RuNi2Cu2 in #139 / PET-OMat-S (machine-learned potential) / elastic constant C44: 99.39 GPa / Poisson's ratio (Hill average): 0.343 / longitudinal speed of sound in a polycrystal: 5.343 km/s / transverse speed of sound in a polycrystal: 2.610 km/s / elastic Debye temperature: 382.4 K
Cd2ZnSeTe2 in #156 / Stillinger-Weber (force field) / elastic constant C44: 18.31 GPa
Pb4Ga in #139 / GGA-PBE / elastic constant C44: 13.84 GPa
HfSSe in #156 / PET-OMat-S+D3(BJ) (machine-learned potential) / elastic constant C44: 15.12 GPa
AgAuCuIn in #156 / PET-MAD-S 1.6 (machine-learned potential) / elastic constant C44: 35.25 GPa / Poisson's ratio (Hill average): 0.402 / longitudinal speed of sound in a polycrystal: 3.255 km/s / transverse speed of sound in a polycrystal: 1.319 km/s / elastic Debye temperature: 171.2 K
Ga4Al2N3As3 in #156 / SevenNet-l3i5 (machine-learned potential) / elastic constant C44: 27.52 GPa
CaMn2Se3 in P-3m1 / PET-OMat-S (machine-learned potential) (remark: not the ground state) / elastic constant C44: 30.99 GPa / Poisson's ratio (Hill average): 0.280 / longitudinal speed of sound in a polycrystal: 4.559 km/s / transverse speed of sound in a polycrystal: 2.518 km/s / elastic Debye temperature: 296.7 K
Cd2STe in #160 / PET-OMAD-S (machine-learned potential) / elastic constant C44: 9.89 GPa / Poisson's ratio (Hill average): 0.369 / longitudinal speed of sound in a polycrystal: 3.458 km/s / transverse speed of sound in a polycrystal: 1.577 km/s / elastic Debye temperature: 171.8 K
Sn4S7Se in #160 / PET-OMAD-S+D3(BJ) (machine-learned potential) / elastic constant C44: 26.80 GPa / Poisson's ratio (Hill average): 0.226 / longitudinal speed of sound in a polycrystal: 4.089 km/s / transverse speed of sound in a polycrystal: 2.434 km/s / elastic Debye temperature: 285.9 K
hexagonal diamond tin / AM05 / elastic constant C44: 19.39 GPa
In2PAs in P-4m2 / GGA-PBE (remark: doubtful: the k-mesh, or the interpolation on it, may be too coarse) / elastic constant C44: 32.12 GPa / Poisson's ratio (Hill average): 0.306 / Vickers hardness (empirical estimate): 3.606 GPa / longitudinal speed of sound in a polycrystal: 4.147 km/s / transverse speed of sound in a polycrystal: 2.192 km/s / elastic Debye temperature: 240.2 K
BiRuO3 in #161 / MACE-MPA-0 (machine-learned potential) / elastic constant C44: 48.16 GPa
Ga2Al3P3As2 in #160 / GFN1-xTB (tight binding) / elastic constant C44: 29.59 GPa
La4InSnGe4 in P4/m / SevenNet-0 (machine-learned potential) / elastic constant C44: 24.38 GPa
MoHfP2 in P-3m1 / MACE-MPA-0 (machine-learned potential) / elastic constant C44: 183.0 GPa / Poisson's ratio (Hill average): 0.264 / longitudinal speed of sound in a polycrystal: 6.172 km/s / transverse speed of sound in a polycrystal: 3.495 km/s / elastic Debye temperature: 462.5 K
GaAs in P63mc, on the lattice of InAs / GFN1-xTB (tight binding) / elastic constant C44: 20.71 GPa / Poisson's ratio (Hill average): 0.155 / longitudinal speed of sound in a polycrystal: 3.628 km/s / transverse speed of sound in a polycrystal: 2.317 km/s / elastic Debye temperature: 249.4 K [observed: unstrained GaAs (F-43m): longitudinal speed of sound = 5.24 km/s, transverse speed of sound = 3.35 km/s (300 K), Debye temperature = 360 K (effective value at 300 K); unstrained GaAs (sphalerite, F-43m): Poisson's ratio = 0.29]
LaN in Fm-3m, on the lattice of LaO / PW91 / elastic constant C44: 68.77 GPa / Poisson's ratio (Hill average): 0.293 / longitudinal speed of sound in a polycrystal: 6.047 km/s / transverse speed of sound in a polycrystal: 3.272 km/s / elastic Debye temperature: 420.2 K [observed: unstrained LaN (B1, Fm-3m): Debye temperature = 300 K (calorimetric, computed per mole of metal atoms, not per mole of all atoms, low-temperature specific heat)]
Zr3Si3N8 in #174 / MACE-MPA-0 (machine-learned potential) / elastic constant C44: 19.79 GPa / Poisson's ratio (Hill average): 0.433
Hf3AlC2 MAX phase / MACE-MPA-0 (machine-learned potential) / elastic constant C44: 110.0 GPa / Poisson's ratio (Hill average): 0.228 / longitudinal speed of sound in a polycrystal: 5.595 km/s / transverse speed of sound in a polycrystal: 3.323 km/s / elastic Debye temperature: 441.5 K
LiAlSi in #129 / SevenNet-l3i5 (machine-learned potential) / elastic constant C44: 14.93 GPa / Poisson's ratio (Hill average): 0.305 / longitudinal speed of sound in a polycrystal: 5.436 km/s / transverse speed of sound in a polycrystal: 2.878 km/s / elastic Debye temperature: 365.6 K
Sc5AlN6 in #164 / GGA-PBEsol / elastic constant C44: 152.9 GPa / Poisson's ratio (Hill average): 0.207 / longitudinal speed of sound in a polycrystal: 9.945 km/s / transverse speed of sound in a polycrystal: 6.045 km/s / elastic Debye temperature: 903.1 K
TaNbC2 in #123 / SevenNet-0 (machine-learned potential) / elastic constant C44: 93.49 GPa / Poisson's ratio (Hill average): 0.310 / longitudinal speed of sound in a polycrystal: 6.676 km/s / transverse speed of sound in a polycrystal: 3.505 km/s / elastic Debye temperature: 519.4 K
SiGe in #166 / PET-OMAD-S (machine-learned potential) / elastic constant C44: 40.28 GPa / Poisson's ratio (Hill average): 0.250 / Vickers hardness (empirical estimate): 6.885 GPa / longitudinal speed of sound in a polycrystal: 5.892 km/s / transverse speed of sound in a polycrystal: 3.402 km/s / elastic Debye temperature: 406.1 K
SnSi5 in #156 / GFN1-xTB (tight binding) / elastic constant C44: 30.78 GPa
LiCaGaAs2 in #156 / SevenNet-l3i5+D3(BJ) (machine-learned potential) / elastic constant C44: 25.17 GPa / Poisson's ratio (Hill average): 0.294 / longitudinal speed of sound in a polycrystal: 4.257 km/s / transverse speed of sound in a polycrystal: 2.301 km/s / elastic Debye temperature: 279.4 K
Zr2RuN3 in #164 / PET-OMat-S (machine-learned potential) / elastic constant C44: 157.3 GPa / Poisson's ratio (Hill average): 0.278 / longitudinal speed of sound in a polycrystal: 7.431 km/s / transverse speed of sound in a polycrystal: 4.123 km/s / elastic Debye temperature: 611.3 K
ScTiSO6 in P312 / MACE-MPA-0 (machine-learned potential) / elastic constant C44: 81.37 GPa
Bi3Te2Se in #164 / PBE+D3(BJ) / elastic constant C44: 35.20 GPa
KYCo2O6 in #123 / MACE-MPA-0 (machine-learned potential) / elastic constant C44: 79.03 GPa / Poisson's ratio (Hill average): 0.321 / longitudinal speed of sound in a polycrystal: 6.539 km/s / transverse speed of sound in a polycrystal: 3.361 km/s / elastic Debye temperature: 503.3 K
hexagonal vanadium disilicide / PET-OMat-S (machine-learned potential) / elastic constant C44: 120.7 GPa [observed: C44 = 135.7 GPa (experimental value quoted from Chu et al. 1996)]
NbSiC2 in #156 / PET-OMAD-S (machine-learned potential) / elastic constant C44: 29.88 GPa
zincblende SiSn / WC / elastic constant C44: 47.79 GPa / Poisson's ratio (Hill average): 0.244 / Vickers hardness (empirical estimate): 5.777 GPa / longitudinal speed of sound in a polycrystal: 4.998 km/s / transverse speed of sound in a polycrystal: 2.907 km/s / elastic Debye temperature: 320.4 K